Computed values

When unstrained ScNbO4 (monoclinic wolframite-type, P2/c) is measured, the band gap is 4.8 eV (powder, UV-vis diffuse reflectance).
Task: estimate the r2SCAN result for the scandium niobium oxide ScNbO4 (F-43m, no. 216) (on the lattice of AlNbO4).
Answer: computed smallest direct gap 5.701 eV

Q: What does HSE06 give for Ca2AlSbO6 (C2/m, no. 12)?
A: The computed smallest direct gap is 5.136 eV.

In the lab, CdSe (P63mc) shows a band gap of 1.74 eV (300 K).
Q: What does HSE06 give for B1 CdSe (remark: doubtful)?
A: The computed smallest direct gap is 2.001 eV.

Q: What does PBEsol0 give for ordered Hf0.2Zr0.8S0.6Se1.4 (P3m1, no. 156)?
A: The computed smallest direct gap is 2.244 eV.

Task: estimate the HSE06 result for SrV2O6 (C2/m) (+0.8% biaxial strain in the (010) plane).
Answer: computed smallest direct gap 4.226 eV

Q: What does PBEsol give for NbIrPb (F-43m) (on the lattice of NbIrSn)?
A: The computed smallest direct gap is 1.179 eV.

Task: estimate the HSE06 result for Y6C3Se2S (C2/m, no. 12) (+1% biaxial strain in the (001) plane).
Answer: computed smallest direct gap 0.886 eV

Q: What does HSE06 give for YAgOSe (P4/nmm, no. 129)?
A: The computed smallest direct gap is 2.018 eV.

Task: estimate the r2SCAN result for BaScGeF (P4/nmm, no. 129) (+1% biaxial strain in the (110) plane).
Answer: computed smallest direct gap 0.938 eV

Q: What does r2SCAN+rVV10 give for Sr2CuO2Cl (R-3m)?
A: The computed smallest direct gap is 2.881 eV.

Measurements on unstrained SiO2 (P42/mnm) find an optical gap of 8.75 eV (single crystal, 290 K, optical absorption threshold).
Q: What does HSE06 give for orthorhombic tridymite (SiO2) (C2221, no. 20) (+2% biaxial strain in the (100) plane)?
A: The computed smallest direct gap is 7.245 eV, the energy relative to the unstrained cell is 3.562 meV/atom and the mean in-plane stress, positive in tension is 1.777 GPa.

Task: estimate the LC-ωPBE result for the barium gallium tantalum oxide Ba2GaTaO6 (Fm-3m, no. 225) (on the lattice of Ba2InTaO6).
Answer: computed smallest direct gap 10.55 eV

Q: What does r2SCAN+SOC give for ordered Na0.2K0.4Rb0.4F (C2/m, no. 12)?
A: The computed smallest direct gap is 6.600 eV.

Task: estimate the HSE06 result for the calcium lead telluride Ca4PbTe5 (I4/mmm, no. 139) (at 2 GPa).
Answer: computed smallest direct gap 1.656 eV

Q: What does revM06 give for Ba2Sc2O5 (C2/m)?
A: The computed smallest direct gap is 7.127 eV.

Task: estimate the revTPSS result for GaAl2B2N5 (Imm2, no. 44) (at 8 GPa).
Answer: computed smallest direct gap 2.802 eV

Q: What does HSE06 give for Pb2MgS2Se (P-3m1, no. 164) (on the lattice of Pb2CdS2Se)?
A: The computed smallest direct gap is 1.310 eV.

As measured, Ga0.25Al0.75N (alloy, wurtzite, P63mc) has a band gap of 5.25 eV (film, 300 K, deep-UV photoluminescence).
Q: What does r2SCAN-L give for ordered Ga0.25Al0.75N (P-43m, no. 215) (+1.5% biaxial strain in the (111) plane)?
A: The computed smallest direct gap is 3.468 eV.

Q: What does HSE06 give for InGa2AlAs4 (R3m)?
A: The computed smallest direct gap is 0.891 eV.

Task: estimate the HSE06 result for ordered Ga0.4Al0.6P0.6As0.4 (Imm2, no. 44).
Answer: computed smallest direct gap 2.253 eV

Q: What does HSE06+D3(BJ) give for Sn3TeS3Se2 (Cm, no. 8)?
A: The computed smallest direct gap is 0.602 eV.

As measured, GaP (P63mc) has a band gap of 2.19 eV (nanostructure, film, 10 K, photoluminescence excitation).
Task: estimate the GLLB-SC result for wurtzite GaP.
Answer: computed smallest direct gap 2.255 eV

Q: What does LC-ωPBE give for ordered KNa0.5Li0.5S (P-4m2, no. 115)?
A: The computed smallest direct gap is 9.070 eV.

Task: estimate the MN12-SX result for ordered Cd0.25Zn0.75Se0.75Te0.25 (Cm, no. 8) (+3% uniaxial strain along [001]).
Answer: computed smallest direct gap 1.116 eV